When Ba2GeSiN4 (I-4) is calculated with PBEsol (remark: without LO-TO splitting), the highest optical phonon frequency at Γ is 856 1/cm.
When tetragonal PbCdSe2 (P-4m2, tetragonal) is calculated with CAM-B3LYP, the computed band gap is 3.77 eV.
We ran evGW0@r2SCAN on trigonal InAlN2 (P3m1, trigonal) (-0.5% (11-20) biaxial strain) and found that its computed Eg^dir is 2.195 eV. When Al0.5In0.5N (alloy, wurtzite, P63mc) is measured, the optical gap is 2.56 eV (film, sputtered on sapphire, degenerate n-type 10^20-10^21 cm-3, Burstein-Moss shifted).
When γ-TiAl (P4/mmm) is calculated with r²SCAN, the a-axis lattice constant is 2.815 angstrom, the c-axis lattice parameter is 4.054 angstrom, the crystal density is 3.870 g/cm^3 and the ⟨dNN⟩ is 2.815 angstrom. Experimentally, TiAl (tetragonal P4/mmm) has a = 2.826, c = 4.074 Å (phase in multiphase Dy-doped Ti-Al alloy, XRD Rietveld refinement). Experimentally, TiAl (γ, P4/mmm) has a density of 3.83 g/cm³.
We ran r²SCAN on monoclinic Rb2TlInO4 (P2/m, monoclinic) (-2% (010) biaxial strain) (remark: without LO-TO splitting) and found that its highest optical phonon frequency at Γ is 478 1/cm.
We ran HISS on delafossite copper indium oxide (R-3m, rhombohedral) and found that its volume is 13.5 Å³ per atom. Measurements on it find a volume of 13.60 Å³/atom (diffraction).
We ran PBEsol on AgAu5Zn2 (I4/mmm) and found that its volume is 16.2 Å³ per atom.
We ran rev-vdW-DF2 on hexagonal CdWN2 (P6_3mc, hexagonal) and found that its E_form is -0.23 eV per atom.
We ran PBEsol on stannite Cu2ZnSiTe4 (I-42m) (+2.4% biaxial strain in the (100) plane, other dimensions held) (remark: without LO-TO splitting) and found that its highest optical phonon frequency at Γ is 326 1/cm.
When pyrite-type SiN2 (+0.5% [110] uniaxial strain) is calculated with PBEsol, the softest optical mode frequency at q = 0 (negative if unstable) is 399.9 1/cm, the mean electronic dielectric constant ε∞ is 5.595 and the long-wavelength refractive index n∞ averaged over polarisation directions is 2.365.
When YPt3Ge (P4mm) is calculated with r²SCAN, the density of states N(E) averaged over approximately EF ± 0.2 eV is 0.410 states/eV per atom, the unscreened plasma energy averaged over polarisation directions is 4.775 eV, the ab-plane unscreened plasma frequency is 4.333 eV, the ωp ∥ c is 5.554 eV, the ρ × λ (directional average) is 14.52 10⁻¹⁶ Ω m² and the basal-plane resistivity scaling figure of merit (ρ0λ) is 17.57 10⁻¹⁶ Ω m².
When L12 Fe3Pt (Pm-3m) is calculated with EAM (force field), the volume is 11.9 Å³ per atom. As measured, it has a volume of 12.97 Å³/atom (diffraction).